Simulation summary

* Sr2Cu2HfSe5 (C2/m): r²SCAN atomic volume 23.4 A^3/atom
* Y4ScSiTe5 (C2/m): PBEsol atomic volume 28.7 A^3/atom
* monoclinic Al3GaO4 (C2): HSE06 atomic volume 12.8 A^3/atom
* trigonal HfZrBiSb (P-3m1): PBEsol atomic volume 24.7 A^3/atom
* cubic cupric sulfide (CuS) (F-43m): PBEsol atomic volume 16.8 A^3/atom [measured: CuS (P63/mmc): volume 17.01 Å³/atom (diffraction)]
* trigonal BaAlSnH (P3m1): r²SCAN atomic volume 24.6 A^3/atom
* HgGa2Se2Te2 (C2): PET-OMAD-S (machine-learned potential) atomic volume 28.3 A^3/atom
* monoclinic Ba2MgZnGe2 (C2/m): SevenNet-0 (machine-learned potential) atomic volume 30.0 A^3/atom
* rhombohedral Ca3Ag2Zn7 (R-3m): r²SCAN atomic volume 18.9 A^3/atom
* Pd4Te (Fdd2): PET-OMAD-S (machine-learned potential) atomic volume 16.1 A^3/atom
* FeCo3Ni2 (P-1): EAM (force field) atomic volume 11.1 A^3/atom
* monoclinic ScIrO4 (P21/c): SevenNet-0 (machine-learned potential) atomic volume 11.5 A^3/atom
* LaPt3Sb (I4mm): r2SCAN+D3(BJ) atomic volume 20.7 A^3/atom
* orthorhombic Ag3Sn (Cmcm): HSE12s atomic volume 19.7 A^3/atom [measured: Ag3Sn (Pmmn): volume 18.49 Å³/atom (diffraction)]
* orthorhombic Pd2NiPt3Si4 (Amm2): PBEsol atomic volume 13.7 A^3/atom
* hexagonal Ta3S4 (P63/m): r²SCAN atomic volume 19.2 A^3/atom
* monoclinic BaCaRu3O10 (Cm): PBEsol (remark: doubtful) atomic volume 13.1 A^3/atom
* monoclinic ZrReS4 (C2/m): rVV10 atomic volume 20.6 A^3/atom
* orthorhombic SbVO4 (Cmc21): MACE-MPA-0 (machine-learned potential) atomic volume 14.7 A^3/atom
* orthorhombic Sc8BiSbTe6 (Fmm2): r²SCAN atomic volume 26.1 A^3/atom
* cubic Nb3Cu (Pm-3n): PBEsol atomic volume 16.1 A^3/atom
* monoclinic TiNiPt2Al2 (Pm): PBEsol atomic volume 14.0 A^3/atom
* monoclinic In2Al3N5 (C2): PET-OMat-S (machine-learned potential) atomic volume 12.5 A^3/atom
* rhombohedral SrCa8Pd6 (R-3): r²SCAN atomic volume 26.5 A^3/atom
* Hf4Mn2FeCo5 (C2/m): MACE-MPA-0 (machine-learned potential) atomic volume 13.9 A^3/atom
* triclinic Y3In3Se2S4 (P1): PET-OMat-S (machine-learned potential) (remark: doubtful: the cells may differ in a second way, such as a distortion that only some of them made, so their differences needn't come from the stated change) atomic volume 27.8 A^3/atom
* tetragonal Hf2NbC3 (I4/mmm): r²SCAN atomic volume 12.0 A^3/atom
* monoclinic Hf2Ta3 (C2/m): PET-OMat-S (machine-learned potential) atomic volume 19.8 A^3/atom
* rhombohedral Sc2Pd4ZnIn (R-3m): r²SCAN atomic volume 16.6 A^3/atom
* Zr2MoWSi2 (C2/m): r²SCAN atomic volume 17.2 A^3/atom
* monoclinic Cs2CaZn2SeS3 (Cm): PBEsol atomic volume 26.4 A^3/atom
* Zr10ZnCdPb6 (P-31m): BEEF-vdW atomic volume 22.9 A^3/atom